{"compound": "Tm6Pd2Al", "space_group": "Immm", "method": "r2SCAN", "remark": "4f moments left out", "magnetization M [μB per atom]": 0.00}
{"compound": "BaBiSb", "space_group": "P2_1/m", "system": "wavelength: 1550, thickness: 10", "method": "r2SCAN", "remark": "only rough, in a semimetal", "intermediate-to-maximum principal plasma frequency ratio": 0.73}
{"compound": "CuZn2AlTe4", "space_group": "I-42m", "method": "r2SCAN", "calculated smallest valence-to-conduction band separation at the same k-point [eV]": 1.64}
{"compound": "(10-1) Zn5In2S8 surface", "space_group": "P2", "method": "r2SCAN", "γ_surf [J/m^2]": 0.60}
{"compound": "BaMg2Sn2", "space_group": "P4/nmm", "method": "PBEsol", "electrical resistivity of a square nanowire 8 nm wide at room temperature [μΩ·cm]": 66.1}
{"compound": "CdSiP2 chalcopyrite", "method": "PBEsol, with the gap widened to HSE06's", "electronic part of the relative permittivity after widening the bandgap to that of HSE06": 9.5, "static dielectric constant ε_0 with a scissor correction to the HSE06 gap": 11.9}
{"compound": "Dy3Pt5Ga6", "space_group": "Pmmn", "method": "r2SCAN+DMFT at 600 K with a fixed double counting", "relative change in resistivity for a tenfold reduction in the assumed scattering rate [%]": 87}
{"compound": "HfZr3N4", "space_group": "R-3m", "method": "PBEsol", "ΔH_f [eV atom⁻¹]": -1.92}
{"compound": "SrMgBi2", "space_group": "I4/mmm", "method": "r2SCAN+rVV10", "density ρ [g/cc]": 6.97, "E_hull (compound itself excluded from the hull) [meV atom⁻¹]": 11, "cohesive energy E_c [eV atom⁻¹]": 2.93, "total DOS at the Fermi energy [per eV per atom]": 0.21}
{"compound": "Ta2VO6", "space_group": "P4_2/mnm", "method": "r2SCAN+U", "bulk modulus B_0 [GPa]": 206}
{"compound": "ordered Cd0.8Zn0.2Te", "space_group": "R3m", "method": "HSE06", "ΔH_f [eV atom⁻¹]": -0.59}
{"compound": "BaAu2SiSe4", "space_group": "I222", "method": "r2SCAN", "clamped-ion permittivity ε_∞ computed with the r2SCAN functional": 6.83}
{"compound": "Ag3SbS4", "space_group": "Pmn2_1", "method": "r2SCAN+rVV10", "V/N [A^3/atom]": 23.7}
{"compound": "BiScTe3", "space_group": "R3m", "system": "(01-18) surface", "method": "r2SCAN+rVV10", "γ_surf [J/m^2]": 0.47}
{"compound": "Ho3Ga4", "space_group": "Immm", "method": "r2SCAN+rVV10", "modulus of elasticity in shear [GPa]": 55, "E-modulus [GPa]": 135}
{"compound": "CaGa", "space_group": "Cmcm", "method": "optB86b-vdW", "density ρ [g/cc]": 3.62, "E_hull (compound itself excluded from the hull) [meV atom⁻¹]": -19, "total DOS at the Fermi energy [per eV per atom]": 0.47}
{"compound": "Mg3Al4O9", "space_group": "Cmm2", "method": "Meep, on r2SCAN with the gap of HSE06", "ER of the wire-grid polarizer (WGP) at 193 nm [dB]": 3.1, "193 nm transmittance as a wire-grid polarizer [%]": 79}
{"compound": "Sr3Ir2O9", "space_group": "R-3c", "method": "r2SCAN", "V/N [A^3/atom]": 13.0}
{"compound": "BaTi2O5", "space_group": "C2", "method": "HSE06", "calculated E_g [eV]": 3.80, "observed": "optical gap 3.4 eV (roughly, at an unstated temperature, from the optical absorption edge, on a single crystal)"}
{"compound": "Cs5Bi2", "space_group": "Ibam", "system": "(021) surface", "method": "r2SCAN", "γ_surf [J/m^2]": 0.16}
{"compound": "SrPdPtAs2", "space_group": "P2_1/c", "method": "r2SCAN+rVV10", "magnetization M [μB per atom]": 0.00}
{"compound": "(CH3NH3)2ZnBr4", "space_group": "Cmce", "method": "HSE06+D3", "calculated smallest valence-to-conduction band separation at the same k-point [eV]": 3.97, "density ρ [g/cc]": 2.70, "E_hull (compound itself excluded from the hull) [meV atom⁻¹]": 59}
{"compound": "Y3CoO6", "space_group": "Cmc21", "method": "HSE06", "calculated smallest valence-to-conduction band separation at the same k-point [eV]": 3.33, "calculated band gap with SOC [eV]": 3.32}
{"compound": "(170) CrMnB3 surface", "space_group": "Cmcm", "method": "r2SCAN", "γ_surf [J/m^2]": 2.43}